Computed values

HfCo3Al2 [P-3m1, trigonal] by DFT-PBEsol => a-axis length 4.144 Å, c 10.18 Å
pentatitanium trisilicide [P63/mcm, hexagonal], silver substituting for silicon (Ag_Si), site fraction 1/12 by DFT-r2SCAN => a-axis length 7.470 Å, c 5.141 Å, avg. dopant–NN distance (11 neighbors) 2.770 Å, relative change in volume per atom 1.217 %
Fe4SiGe3 [Im-3m, cubic] by DFT (LDA) => N(E) within ~0.4 eV of EF 0.601 states/eV per atom
VCo3Ga2 [P4/mmm], (110) surface, 11.4 Å film by DFT-PBEsol => E_vac − EF 4.83 eV
WMn2Ga [Fm-3m, cubic] by mBEEF => N(E) within ~0.2 eV of EF 0.556 states/eV per atom, Fermi velocity averaged over the Fermi surface 2.890 10⁵ m/s, spin polarisation near the Fermi level 0.69 %, largest local magnetic moment (spin contribution) 2.910 Bohr magnetons
ScRh4Ga3 [R-3m, rhombohedral], neutral vacancy on the gallium sublattice (V_Ga) (14-fold site), 32-site supercell, all Δμ = 0 relative to the elemental phases by DFT-PBEsol => E_form 2.35 eV
MgAgCl3 [P21/m, monoclinic] by DFT-r2SCAN => calculated lowest direct band-gap energy E_dir 3.360 eV
PdAl2 [Fm-3m, cubic], platinum substituting for aluminum (Pt_Al), site fraction 1/32 by r²SCAN+D3(BJ)-ATM+SOC (remark: doubtful) => N(E) within ~0.4 eV of EF 0.357 states/eV per atom
Mn3Al3Si2Ge [Fmm2, orthorhombic] by TM (remark: doubtful: the cell isn't fully relaxed) => mean atomic volume 12.1 Å3/atom
FeCoSi [Pnma], (010) surface, 7.4 Å film by DFT-PBEsol => N(E) within ~0.2 eV of EF 0.830 states/eV per atom, spin polarisation near the Fermi level -29.16 %, largest local magnetic moment (spin contribution) 2.407 Bohr magnetons
PdIn2, (111) film, about 7 Å thick by DFT-HSE06 (remark: doubtful) => N(E) within ~0.2 eV of EF 0.427 states/eV per atom
RhNi4Al5(110) [P4/mmm, tetragonal], film thickness 6.1 Å by DFT-PBEsol => N(E) within ~0.2 eV of EF 0.500 states/eV per atom
MnAl6 [Cmcm, orthorhombic], rhenium substituting for manganese (Re_Mn), site fraction 1/4 by DFT-PBEsol => N(E) within ~0.4 eV of EF 0.320 states/eV per atom
RhSn2 [I4/mcm, tetragonal] by r²SCAN+SOC => formation enthalpy -0.35 eV/atom
PtNb2Se6 [C2/m, monoclinic], neutral vacancy on the selenium sublattice (V_Se) (site 1 of 3), 27-atom host supercell by HSE06+D3(BJ) => N(E) within ~0.4 eV of EF 0.226 states/eV per atom
CuHg2AlS4 [I-4, tetragonal] by vdW-DF-cx => calculated largest energy gap near the Fermi level 0.420 eV, calculated E_LUMO − E_HOMO 0.420 eV
Zr2Ta2Rh [I4/mmm] by r²SCAN-L => N(E) within ~0.2 eV of EF 0.999 states/eV per atom
SRO [I4/mcm, tetragonal] by vdW-DF-cx => N(E) within ~0.4 eV of EF 0.578 states/eV per atom, spin polarisation near the Fermi level -14.64 %, largest local magnetic moment (spin contribution) 1.106 Bohr magnetons; vs experiment: SrRuO3 (Pnma): ordered moment = 1.4 μB (for Ru, at a low temperature, by neutron diffraction, on a powder)
Ti5Sb3(101) [I4/mcm, tetragonal], film thickness 12.0 Å by DFT-r2SCAN => mean nearest-neighbor separation 2.748 Å, vertical distance between the film's topmost and bottommost nuclei 10.61 Å, shortest interatomic contact 2.680 Å
Nb2WSi2 [P4/mbm, tetragonal] by HISS+SOC => N(E) within ~0.2 eV of EF 0.397 states/eV per atom
Ga4TeSeS2, neutral Ga vacancy (next to 1 Ga, 2 S and 1 Se) in a sheet, 32-atom cell, from the pure elements by DFT-PBEsol => E_form 2.68 eV
NbV2W3Mo6(010) [Cmmm, orthorhombic], film thickness 9.4 Å by DFT-HSE06 => E_vac − EF 4.20 eV
CdZn2Te3 [Cmc21], Bi substituting for Te (next to 1 Cd and 3 Zn), 1 in 18 by DFT-HSE06 (remark: doubtful) => total magnetization of the cell 1 Bohr magnetons
AgCu3Au4Sn4(010) [C2/m, monoclinic], film thickness 6.5 Å by HISS (remark: doubtful: it includes the strain energy of another functional's geometry) => surface formation energy 0.70 J/m2
As2SSe2 [R-3m, rhombohedral] by PBEsol+D3(BJ) => elastic tensor component C44 43.89 GPa, Poisson's ratio (Hill) 0.229
Zr3MoC2N2(010) [Cm, monoclinic], film thickness 8.0 Å by SevenNet-l3i5 (machine-learned potential) => surface formation energy 2.31 J/m2
Ba3InSe4Br [Fmmm, orthorhombic], chlorine substituting for bromine (Cl_Br), site fraction 1/4 by DFT-PBEsol => calculated largest energy gap near the Fermi level 2.155 eV, calculated E_LUMO − E_HOMO 2.155 eV
CsLaSTe [R3m], neutral Te vacancy, 28-atom cell by DFT-HSE06 (remark: doubtful: the moment doesn't fit the electron count, so bands are partly filled on this k-mesh) => calculated largest energy gap near the Fermi level 1.575 eV, calculated E_LUMO − E_HOMO 0.000 eV, total magnetization of the cell 0.750 Bohr magnetons, largest local magnetic moment (spin contribution) 0.044 Bohr magnetons
In2PAs [Cm], (010) surface, 10.6 Å film by DFT (LDA) => calculated lowest direct band-gap energy E_dir 0.795 eV
Li2TlCl3 [Immm] by HISS => calculated energy gap 5.03 eV
Cu4TiSiSe2Te4 [Cm, monoclinic] by DFT-r2SCAN => crystal density 5.821 g/cc, mean nearest-neighbor separation 2.453 Å, a-axis length 6.949 Å, b 12.64 Å, c 6.663 Å, ∠(a, c) of the conventional cell 103.3 deg
Cu2MnSiS4 [I-42m, tetragonal] by LDA+U+SOC => largest local magnetic moment (spin contribution) 4.485 Bohr magnetons, magnitude of the largest atomic orbital magnetic moment 0.004 Bohr magnetons; vs experiment: Cu2MnSiS4 (Pmn21): ordered moment = 4.1 μB (for Mn, 2 K, neutron powder diffraction)